Simulation summary

According to r2SCAN+rVV10, the (001) face of Ba2 Nb2 O7 in Pnma has a surface energy per unit area of 0.5 J m⁻².

According to r2SCAN, against HSE06's band edges, Na replacing Ca in Ca4 Cd1 O5 in C2/m (remark: with a trapped carrier that spread in a larger cell) has an acceptor ionisation energy (EA − EV) of 0.53 eV and a depth ΔE of the deepest defect level from the closer of Ec and Ev of 0.53 eV.

At the DFT-PBEsol level, Ga1 La2 Se1 in Cmcm shows a theoretical density of 6.43 g/cc, an energy above the lowest-energy combination of other phases of 26 meV atom⁻¹ and a D(EF) of 0.72 per eV per atom.

At the DFT (r2SCAN) level, Ca1 O4 Re1 in I41/a shows a theoretical density of 6.14 g/cc, an energy above the lowest-energy combination of other phases of -4 meV atom⁻¹ and a cohesive energy of 5.86 eV atom⁻¹.

At the DFT (r2SCAN) level, the (111) face of B2 Ca1 Ru2 in Fddd shows a work function Φ of 3.1 eV.

According to DFT (r2SCAN), the (001) face of Bi2 O1 Y3 in P4/nmm (remark: on (001), next to Y) has an EFS(H2 dissociation, adjacent fragments, r²SCAN) of 0.63 eV.

According to DFT (r2SCAN), Co1 Ga3 O6 in P21/m has a magnetic moment of 0.0 μB/atom.

In experiments on FeSiO3 (Pbca), the volume is 10.94 Å³/atom (297 K, diffraction). According to DFT (r2SCAN), low clinoferrosilite (FeSiO3) has a cell volume per atom of 11 Å^3/atom.

At the DFT (r2SCAN) level, the (212) surface of MnGa3 in P42/mnm shows a surface energy per unit area of 1.1 J m⁻².

At the HSE06+D3 level, I8 Ru1 Zn3 in P63mc shows a cell volume per atom of 29 Å^3/atom.

In the lab, O7 W2 (Fd-3m) shows a volume of 14.77 Å³/atom (diffraction). At the DFT (r2SCAN) level, O7 W2 in I-4 shows a cell volume per atom of 15 Å^3/atom.

According to DFT (r2SCAN), a neutral O vacancy in Eu2HoTaO6 in P21/c (O-rich) has a ΔEf of 6.9 eV.

At the DFT (r2SCAN) level, KTlBa5Nb8O26 in P2 shows a calculated Eg of 1.5 eV.

According to DFT (r2SCAN), Li1 Mo16 O56 Ru1 Zn6 in P1 (remark: the magnetic order is undecided) has a largest atomic magnetic moment of 1.66 μ_B, a net magnetization of 0.02 T and an energetic preference for ferromagnetism over the lowest-lying alternative ordering of 0.0 meV per magnetic atom.

According to DFT (r2SCAN), Al9 Ba4 in I4/mmm has a theoretical density of 3.31 g/cc, an energy above the lowest-energy combination of other phases of 281 meV atom⁻¹, a cohesive energy of 3.13 eV atom⁻¹ and a D(EF) of 0.61 per eV per atom.

According to r2SCAN+U ΔSCF, scaled to measurement, C1 F1 Gd1 N2 in Pnma (remark: in a strongly distorted host) has a predicted lowest Ce³⁺ 4f → 5d excitation energy of 3.45 eV.

According to r2SCAN+rVV10, the (11-20) face of Al1 Co1 Te3 in R3m (ISPIN = 1) has a surface energy per unit area of 0.6 J m⁻².

According to DFT (r2SCAN), ScTiSi in P-62m has a formation energy from the elements of -0.7 eV atom⁻¹.

At the RPBE level, the (001) surface of KW5ReAsTe7 in P1 (remark: on the K side of (001), next to Re) shows a DFT-RPBE CH4 dissociation barrier starting from the gas-phase molecule of 1.02 eV and a RPBE transition-state energy for CH4 dissociation of 1.02 eV.

At the DFT (r2SCAN) level, the (110) face of Cd8 Cu16 Ru1 S24 Si7 Te8 in Cm shows a surface energy per unit area of 0.4 J m⁻².

At the DFT (r2SCAN) level, Mo1 O8 Rb1 V1 Zn2 in R3 shows an elastic shear modulus of 21 GPa and a Young's modulus of 52 GPa.

According to r2SCAN+rVV10, CaInP12ON21 in P21/m has a bulk modulus of 173 GPa.

At the hybrid DFT (HSE06) level, Hf2ZrO6 in P42/nmc (remark: without LO-TO splitting) shows a highest-frequency Γ mode without LO–TO splitting of 674 cm-1.

At the DFT (r2SCAN) level, the (11-23) face of Pt1 Ta4 Zn2 in P6222 shows a surface energy per unit area of 2.4 J m⁻².

At the r2SCAN+rVV10 level, Pb3 S4 Ta2 in R-3m shows a cell volume per atom of 23 Å^3/atom.

According to DFT (r2SCAN), La7Al4Ge6 in Cmmm has a theoretical density of 5.83 g/cc, an energy above the lowest-energy combination of other phases of 26 meV atom⁻¹, a cohesive energy of 4.66 eV atom⁻¹ and a D(EF) of 0.33 per eV per atom.

At the DFT (r2SCAN) level, the (110) face of Al1 Ge1 Ir1 in F-43m shows a work function Φ of 4.7 eV.

According to DFT (r2SCAN), the (010) face of Bi2 O6 Te1 in P212121 has a surface energy per unit area of 0.4 J m⁻².

At the hybrid DFT (HSE06) level, CaPbTe2 in I41/amd shows a calculated Eg of 1.9 eV.

At the band alignment (HSE06, as a correction to r2SCAN+rVV10) level, the (11-20) face of Cd1 Mg3 S1 Te3 in R3m (against: water) shows a height of the HSE06 conduction band edge above the water reduction level at pH 7 of 0.42 eV, an OER driving force of photogenerated holes at pH 7 from HSE06 of 0.96 eV and a lower of the HER and OER driving forces at pH 7 for the most stable facet (HSE06) of 0.42 eV.

At the DFT (r2SCAN) level, the (103) face of Ge16 Mo7 Ta1 in I4/mmm shows a surface energy per unit area of 1.7 J m⁻².

At the r2SCAN+rVV10 level, Cd1 In2 P4 Sn1 in I-42m shows a magnetic moment of 0.0 μB/atom.